Computed values

* cubic perovskite lead hafnate: DFT-LDA theoretical direct band gap 2.379 eV [measured: PbHfO3 (perovskite, Pbam): band gap 3.4 eV (optical measurement)]
* Pt2Si3 (space group P6_3/mmc): PET-OMAD-S (machine-learned potential) formation energy from the elements -0.6 eV/atom
* SrPt2BiP (space group I4mm): DFT (PBEsol) cell volume per atom 22 Å3/atom
* DyNi12Tl3 (space group P4/mmm): DFT (PBE) a-axis lattice constant 3.802 Å, cell length c 15.15 Å
* zirconium monogermanide (space group Fm-3m): PET-OMat-S (machine-learned potential) K0 106 GPa
* Pd2RuNiGe2 (space group P-6m2), under 2.5 GPa: DFT (PBEsol) cell volume per atom 13 Å3/atom
* ReSTe (space group R3m): PBE+D3(BJ) formation energy from the elements -0.1 eV/atom
* V3W4N7 (space group P3m1), uniaxial strain ε = -1.6% along [0001]: DFT (PBEsol) electronic DOS in a window of about ±0.4 eV centered on the Fermi energy 0.414 states/eV per atom, energy relative to the unstrained structure 5.740 meV atom⁻¹, uniaxial stress (+ tensile, − compressive) -12.10 GPa